With GGA-PBEsol, we obtain for Mg₃Co₂Nb₃ (P-62m, hexagonal) a formation energy per atom of 0.08 eV/atom.

With GGA-PBEsol, we obtain for CaRu2S4O2 (C2) a calculated energy gap of 0.00 eV.

With HSE, we obtain for BSi2P (I-42d) a calculated energy gap of 0.94 eV.

With SevenNet-l3i5 (machine-learned potential), we obtain for GaIrTiMg (F-43m, cubic) (under uniaxial strain of +1% in the [111] direction) an E_strained − E_unstrained of 1.035 meV/atom and a σ_uniaxial (tensile > 0) of 2.194 GPa.

Calculations on InSe₂ (C2/m, monoclinic) with r2SCAN+rVV10 yield a volume of 26.1 Å3/atom.

Calculations on InRu₂Fe (R-3m, rhombohedral) with PBEsol+SOC yield a density of states within about 0.4 eV of the Fermi energy of 0.898 states/eV per atom, a maximum atom-resolved spin moment of 2.859 μ_B and a largest absolute orbital contribution to an atom's magnetic moment of 0.080 μ_B.

With optB88-vdW, we obtain for Ta₂ScLaO₈ (C2, monoclinic) ((100) biaxial strain, ε = -2%) a calculated minimum direct band gap of 3.770 eV.

Calculations on Rh₂Ir₇ (P-31m, trigonal) with MACE-MPA-0 (machine-learned potential) yield an elastic stiffness coefficient c44 of 194.5 GPa, a VRH Poisson's ratio of 0.279, a polycrystalline longitudinal sound velocity of 5.866 km/s, an aggregate shear-wave velocity V_S of 3.247 km/s and a Debye temperature Θ_D from the average sound velocity of 443.8 K.

Calculations on TaAs (I41md) (at 8 GPa) with PET-OMAD-S (machine-learned potential) (remark: without LO-TO splitting) yield a highest-frequency Γ mode without LO–TO splitting of 286 1/cm. When TaAs (I41md) is measured, the highest zone-centre phonon is 261 cm⁻¹ (at room temperature, by polarised Raman scattering, on a single crystal).

With SOGGA11, we obtain for AlCuCaBa (R3m, rhombohedral) (at the lattice parameters of BaCaCuGa) a density of states within about 0.2 eV of the Fermi energy of 0.919 states/eV per atom and a Fermi-surface average of v_F of 2.680 10⁵ m/s.

With r²SCAN, we obtain for CdLiCl₃ (Pm-3m, cubic) a D_calc of 2.719 g/cm³, an average nearest-neighbor distance ⟨d_NN⟩ of 2.797 Å, a length of lattice vector a of 5.166 Å and an average distance from the Li site to its 12 nearest neighbors of 3.653 Å.

With WC, we obtain for RuO2 (P42/mnm) (-0.75% biaxial strain in the (001) plane) a density of states within about 0.2 eV of the Fermi energy of 0.568 states/eV per atom.

Calculations on CdZn₃Mg₂S₂Se₄ (P1, triclinic) ((100) biaxial strain, ε = -3%) with HSE yield a length of lattice vector a of 6.813 Å, a cell length b of 6.831 Å, a c of 6.851 Å, a D_calc of 4.428 g/cm³, an average nearest-neighbor distance ⟨d_NN⟩ of 2.394 Å and a shortest Mg–neighbor distance in the first coordination shell of 2.402 Å.

With HSE, we obtain for Cu₃Ca₂Si (R-3m, rhombohedral) a volume of 17.7 Å3/atom.

With HSE, we obtain for ordered Hg₀.₂₅Zn₀.₇₅Se (P-43m, cubic) a minimum optical phonon frequency ω_min at the Γ point (imaginary modes negative) of 41.79 1/cm.

Calculations on Al₂Cu₂Pd₂TiHf (P-4m2, tetragonal) with SCAN yield a density of states within about 0.2 eV of the Fermi energy of 0.424 states/eV per atom.

Calculations on Zn₂Ni₆N (Fm-3m, cubic) with GGA-PBEsol yield a minimum optical phonon frequency ω_min at the Γ point (imaginary modes negative) of 123.0 1/cm, an electron-phonon coupling constant λ of 0.277 and an electronic MFP λ_e (T = 300 K) of 6.247 nm.

Calculations on SnMg₂GeP₄ (I-4, tetragonal) with GGA-PBEsol yield a bulk modulus of 64 GPa.

With HISS, we obtain for Zn₄YMg (P6/mmm, hexagonal) a minimum optical phonon frequency ω_min at the Γ point (imaginary modes negative) of 82.90 1/cm.

With r²SCAN, we obtain for Sr₄GeS₅ (I4, tetragonal) (at 4 GPa) a volume of 24.8 Å3/atom.

Calculations on Al₃NiMg₂ (P6₃/mmc, hexagonal) with r²SCAN yield a length of lattice vector a of 5.242 Å, a c of 8.138 Å, a D_calc of 3.228 g/cm³ and an average nearest-neighbor distance ⟨d_NN⟩ of 2.666 Å.

Calculations on InSc₃O (Pm-3m, cubic) with DFT-LDA yield a formation energy per atom of -1.76 eV/atom.

With r²SCAN, we obtain for Rb2NaRhI5Br (Cm) a directionally averaged hole effective mass (harmonic mean) of 1.246 m_e, a frequency of the highest optical mode at Γ in the computed cell of 214.8 1/cm and an energy of mixing ΔE_mix (reference states: Rb₂NaRhBr₆ and Rb₂NaRhI₆, both in space group P-3m1) of 1.606 meV/atom.

With GGA-PBEsol, we obtain for PtTa (Amm2, orthorhombic) a density of states within about 0.2 eV of the Fermi energy of 0.879 states/eV per atom, a modulus of rigidity (Hill average) of 84.25 GPa, a modulus of elasticity (Hill average) of 227.2 GPa, a VRH Poisson's ratio of 0.348, a polycrystalline longitudinal sound velocity of 4.342 km/s and an aggregate shear-wave velocity V_S of 2.094 km/s.